DFT (r2SCAN) run on Nb5N6 (space group P6_3/mcm, hexagonal), at the r2SCAN equilibrium geometry finished: mean Fermi velocity vF = 2.93 ×10⁵ m/s
DFT (r2SCAN) run on Ru (space group P63/mmc), jump of one solute Co atom into a neighboring Ru vacancy, 2.7 Å jump with fractional vector 1, 1, 0 (remark: not checked against measurements) finished: saddle-point energy relative to the initial state = 1.38 eV
ωB97M-V//ωB97X-D3(BJ) run on gaseous ZrH3, name: zirconium trihydride (remark: a ground state's spin is unsure) finished: weight of Zr-centered 4d orbitals in the relaxed anion's excess-electron orbital = 98 %, r_rms of the extra electron's orbital in the relaxed anion = 1.5 Å
HISS run on monoclinic hafnium(IV) oxide, beryllium substitutional on hafnium (Be_Hf), M_tot = 0 μ_B at q = 0, M_tot = 1 μ_B at q = -1, metastable state at q = -1 (remark: it has rearranged away from the named sites; the same atoms are lower as another defect; a lower electronic state was found; one charge is never the lowest (negative U); the carrier changes its orbital on the way; one vibration describes it poorly; from an extrapolated curve; such barriers missed their lab check, and real ones can be far lower) finished: classical electron-capture energy barrier from the crossing of the configuration-coordinate curves, initial charge 0 = 0.04 eV
TASK on r2SCAN geometries run on AlAs (space group F-43m), antiphase boundary on (110), after sliding sideways from the ideal structure, repeated every 30 Å (remark: not checked against measurements) finished: calculated narrowing of the energy gap Eg = 0.763 eV, valence band edge shift with respect to the perfect crystal = 0.653 eV, ΔEc relative to the perfect crystal (positive = higher in energy) = -0.110 eV
PBE0-D3(BJ)//ωB97X-D3(BJ) run on gas-phase DEA reaction GeF2Cl + e⁻ → GeF2⁻ + Cl (remark: not checked against measurements) finished: reaction threshold energy from thermochemistry at 0 K = 0.91 eV
r2SCAN on r2SCAN+rVV10 geometries run on bare amorphous InGaZnO4 substrate, surface Zn atom (bonded to 3 O, and to N of the adsorbate; 1.6 Å below the adsorbate-free surface's top heavy atom) beside reacted ZrCp(NMe2)3 (split into C9H17N2Zr (on O and Zn) and C2H6N (on Ga)), 0.86 nm⁻² coverage (remark: one small patch, and a learned potential made the glass; other products may be lower) finished: ground-state Bader charge of Zn = 1.26 e, Bader charge on core-ionised Zn, counting the hole's positive charge = 1.84 e
RPBE run on B2 ScRu finished: cell parameter a = 3.238 Å [experiment: a = 3.203 Å (experimental lattice constant quoted from earlier work)]